PBE0@PBE run on Ba3SO6, sheet finished: calculated min. direct gap = 5.154 eV
PBE run on cubic barium stannate finished: GH = 88.78 GPa, modulus of elasticity (Hill average) = 217.8 GPa, stiffness matrix element C11 = 247.6 GPa, stiffness matrix element C12 = 75.57 GPa, stiffness matrix element C44 = 90.68 GPa [measured: shear modulus 99.9 GPa (polycrystal, 95% dense, ultrasonic pulse-echo), Young's modulus 244 GPa (cubic, ceramic)]